Calculations on Ba4Zr3O10 in I4/mmm (P = 4 GPa) with HSE06 hybrid DFT yield a calculated E_g of 4.76 eV. With M11, we obtain for dilithium selenide (Li2Se) in Pn-3m a calculated E_g of 7.90 eV. With HSE06 hybrid DFT, we obtain for TlCuTiS3 in P21/m a calculated E_g of 1.19 eV. With evGW0@r2SCAN, we obtain for chalcopyrite silver indium diselenide in I-42d (ε_[001] = +0.8%, uniaxial) a calculated E_g of 0.72 eV. Experiment gives unstrained AgInSe2 (I-42d) a band gap of 1.18 eV. With HSE06 hybrid DFT, we obtain for ordered Ba0.5Ca1.5SnSb2 in C2 (P = 2 GPa) a calculated E_g of 0.00 eV. Calculations on antifluorite K2ReCl6 in Fm-3m with DFT-LDA (remark: not the ground state) yield a calculated E_g of 0.53 eV. With OFR2, we obtain for Cd3MgO in Pm-3m a calculated E_g of 0.00 eV. With HSE06+D3(BJ), we obtain for elemental phosphorus (P) in P2/m a calculated E_g of 0.00 eV. As measured, P (orthorhombic black phosphorus (A17), Cmce) has a band gap of 0.35 eV.